DFT results

We ran evGW0 on brownmillerite Sr2ScGaO5 and found that its calculated band gap is 5.44 eV.
We ran r2SCAN on Zr2CN in R-3m and found that its volume is 12.6 Å³ per atom.
When monoclinic BaP2 in P21/c, #14 is calculated with r2SCAN+rVV10, the bulk modulus is 42 GPa.
We ran HSE06, on the structure from r2SCAN, of the electrons alone, at long wavelengths on ScCrTeO6 in P321 and found that its refractive index is 2.030 and its birefringence is 0.097.
When C15 terbium dialuminide is calculated with r2SCAN, for the best-conducting or the mean polarisation (remark: above a zero of ε1 at 0.83 eV that is too damped to count), the energy of the lowest plasmon for the best-conducting or the mean polarisation is 14.66 eV.
When a (101)-oriented surface of orthorhombic ScFe3Si2 in Pmmn, #59 is calculated with r2SCAN, the surface energy is 2.23 J/m².
We ran Meep, on r2SCAN with the gap of G0W0 from r2SCAN on lutetium cobaltite perovskite (gap: G0W0, wavelength: 365, period: 100, width: 30, height: 150) and found that its wire-grid extinction ratio at 365 nm is 10.6 dB and its wire-grid transmittance at 365 nm is 75 %.
When a (0001)-oriented surface of hexagonal Zr2CBi in P63/mmc, #194 is calculated with r2SCAN, the surface energy is 1.06 J/m².
When Y2S3 (P21/m) is measured, the volume is 23.57 Å³/atom (293 K, diffraction). We ran r2SCAN on monoclinic yttrium sulfide in C2/m, #12 and found that its volume is 25.6 Å³ per atom.
We ran r2SCAN on cubic Co2TaAl in Fm-3m, #225 and found that its density is 10.42 g/cm³, its energy above competing phases is -102 meV/atom, its cohesive energy is 5.75 eV/atom and its states at Fermi level is 0.19 per eV per atom.
We ran an optimally tuned hybrid with spin-orbit coupling on tetragonal Cu4HfTe4 in I-42m, #121 and found that its calculated band gap is 2.04 eV.
When a (201)-oriented surface of strontianite (strontium carbonate) in Pnma, #62 is calculated with r2SCAN, the surface energy is 0.59 J/m².